With r²SCAN+U, we obtain for nickel tungsten oxide (NiWO₄) (space group P4̄2₁m, #113) a mean atomic volume of 10.8 Å³/atom. Experiment gives NiWO4 (P2/c) a volume of 10.65 Å³/atom (diffraction). Calculations on ZrAs2 (space group Pnnm) with DFT-r2SCAN yield a mean atomic volume of 19.8 Å³/atom. Experiment gives ZrAs2 (Pnma) a volume of 18.87 Å³/atom (diffraction). Calculations on CaMg₁₅O₁₆ (space group Cmmm, #65) with DFT-HSE06 yield a mean atomic volume of 9.6 Å³/atom. Calculations on CsBaSr₂Ge₄ (space group Pmmn, #59) with DFT-r2SCAN yield a mean atomic volume of 33.4 Å³/atom. Calculations on Ni3Pd (space group P2/m) with DFT-r2SCAN yield a mean atomic volume of 11.8 Å³/atom. With DFT-r2SCAN, we obtain for CoNi₂Zn (space group P4/mmm, #123) a mean atomic volume of 11.1 Å³/atom. With DFT-r2SCAN, we obtain for Li₅AlSiSe₂ (space group P3̄m1, #164) a mean atomic volume of 17.8 Å³/atom. With DFT-r2SCAN, we obtain for TaNb₄Pb (space group Pmmn, #59) a mean atomic volume of 20.8 Å³/atom. Calculations on La₂Ir (space group Pnma, #62) with revTPSS yield a mean atomic volume of 32.7 Å³/atom. With r²SCAN+U+rVV10, we obtain for MoSiO₅ (space group P2₁2₁2₁, #19) a mean atomic volume of 13.8 Å³/atom. Calculations on WAl₃ (space group I4/mmm, #139) with DFT-r2SCAN yield a mean atomic volume of 14.9 Å³/atom. With DFT-r2SCAN, we obtain for Ca₂AgAsSe (space group P6̄m2, #187) a mean atomic volume of 24.6 Å³/atom. With DFT-r2SCAN, we obtain for RbHf₈Nb₃N₁₂ (space group P6̄m2, #187) a mean atomic volume of 12.0 Å³/atom. With DFT-r2SCAN, we obtain for Sc₅N₇ (space group P4/mmm, #123) a mean atomic volume of 12.4 Å³/atom. Calculations on ReRuOs₂ (space group Cmcm, #63) with DFT-r2SCAN yield a mean atomic volume of 14.0 Å³/atom. Calculations on La4AlN3 (space group P63/mmc) with DFT-r2SCAN yield a mean atomic volume of 21.8 Å³/atom. With DFT-r2SCAN, we obtain for CoNi₂OsRhPt₄ (space group I4mm, #107) a mean atomic volume of 13.6 Å³/atom. With r²SCAN+rVV10, we obtain for Ba₂Sr₄Cd₃Mo₃O₁₈ (space group P3̄, #147) a mean atomic volume of 13.8 Å³/atom. Calculations on GaSi₄H₃Se (space group P2₁/m, #11) with DFT-r2SCAN yield a mean atomic volume of 23.9 Å³/atom. Calculations on Cs2Ba3Mo3Re2O20 (space group I-4) with DFT-r2SCAN yield a mean atomic volume of 18.6 Å³/atom. With r²SCAN+rVV10, we obtain for La3Al2Se7 (space group P3) a mean atomic volume of 26.5 Å³/atom. With DFT-r2SCAN, we obtain for Ca3Cu2Ga9 (space group Immm) a mean atomic volume of 18.1 Å³/atom. With r²SCAN+rVV10, we obtain for KSc₂O₂N (space group P3̄m1, #164) a mean atomic volume of 12.8 Å³/atom. With r²SCAN+U, we obtain for Co7Au9O16 (space group C2/m) (no spin) a mean atomic volume of 11.4 Å³/atom. Calculations on CaAl3 (space group Cmcm) with DFT-r2SCAN yield a mean atomic volume of 22.0 Å³/atom. Calculations on ordered Hg₀.₂₅Zn₃.₇₅Ga₀.₅Al₀.₅S₄Cl₃ (space group P4̄, #81) with r²SCAN+rVV10 yield a mean atomic volume of 21.9 Å³/atom. With DFT-r2SCAN, we obtain for karrooite (MgTi2O5) (space group Cmcm) a mean atomic volume of 11.3 Å³/atom. As measured, it has a volume of 11.37 Å³/atom (diffraction). With DFT-r2SCAN, we obtain for Li₂Mg₃₀Zn₈O₃₉ (space group P4̄m2, #115) a mean atomic volume of 9.5 Å³/atom. With DFT-r2SCAN, we obtain for Ni₁₈ZnGa₁₁Al₆ (space group P6̄2m, #189) a mean atomic volume of 13.8 Å³/atom. Calculations on Y₂Po₂O₇ (space group Fd3̄m, #227) with DFT-r2SCAN yield a mean atomic volume of 14.5 Å³/atom. Calculations on MgNiO₂ (space group P4/mmm, #123) with r²SCAN+U yield a mean atomic volume of 9.2 Å³/atom. With DFT-r2SCAN, we obtain for Cs₄Ni₆BC₂₇Te₈ (space group Pm, #6) a mean atomic volume of 18.9 Å³/atom.